Compound  Symmetry  Case  experimental value  Theory  Calculated E_gap [eV]
titanium vanadium germanide (Ti3V2Ge3)  P63/mcm  +1.6% axial strain in the [0001] direction  -  PBE  0.00
niobium molybdenum rhenium sulfide (NbMo2ReS8)  Imm2  +1.5% biaxial (010) strain at constant perpendicular cell length  -  GFN1-xTB (tight binding)  0.66
ordered Sb2Se0.5Te2.5  P1  (100)-plane biaxial strain: +3%  -  HSE06@PBE  0.46
yttrium iron silicide (YFeSi)  P4/nmm  -  -  RPBE  0.00
ScNbO4  P-4m2  at 8 GPa  ScNbO4 (P2/c): optical gap 4.8 eV (from a fit with excitons, not a Tauc plot, at room temperature, by diffuse reflectance, on a powder)  HSE06  3.23
rubidium silver copper bromide (RbAgCuBr4)  P42/mmc  (100)-plane biaxial strain: +2%  -  r²SCAN+D3(BJ)  0.00
Bi3SbTe6  -  two-dimensional crystal, biaxial strain ε∥ = +1.2%  -  HSE06  1.19
tin lead germanide (SnPbGe2)  R3m  -  -  r²SCAN  0.00
gallium indium phosphide (Ga2InP3)  P3m1  -  -  GW (G₀W₀@PBE)  1.66
ordered Mo0.5W0.5Te2  C2/m  -  -  optB88-vdW  0.78
Si2GeO6  C222  under an applied pressure of 20 GPa  -  PBE  2.91
tin tungsten oxide (SnWO5)  Amm2  (010)-plane biaxial strain: -1%  -  HSE03  1.02
ReMn5Pt2 intermetallic  Amm2  -  -  revPBE  0.00
cubic perovskite GeTiO3  -  under an applied pressure of 3 GPa  -  LDA  1.97
InAl2SbAs2  Imm2  -  -  mBJ  0.98
TlSe-type InGaSe2  I4/mcm  -4.5% biaxial strain in the (100) plane  -  r²SCAN  0.00
β-copper(I) iodide  P63mc  -  CuI (F-43m): band gap 3.0 eV (approximate)  PBE+D2  1.32
GeHf2N4  Pm  -  -  PBEsol  1.43
cubic perovskite barium zirconate  -  +1.6% [111] uniaxial strain, lateral dimensions fixed  unstrained BaZrO3 (cubic perovskite, Pm-3m): band gap 5.3 eV  GW (G₀W₀@PBE)  4.56
rutile germanium dioxide  -  +1.6% [100] uniaxial strain, lateral dimensions fixed  unstrained GeO2 (rutile, P42/mnm): band gap 4.6 eV (single crystal, spectroscopic ellipsometry)  GW (G₀W₀@PBE)  2.86
sodium lutetium oxide (NaLuO2)  I41/amd  (001)-plane biaxial strain: +2.25%  -  HSE06@PBE  5.70
ordered Ge0.5Si0.5O2  P2  -1.5% axial strain in the [001] direction  -  PBEsol  4.23
ordered KI0.5Br0.5  P4/mmm  -  -  RPBE  3.44
sodium plumbite (Na2PbO2)  P212121  -  -  PBEsol  2.20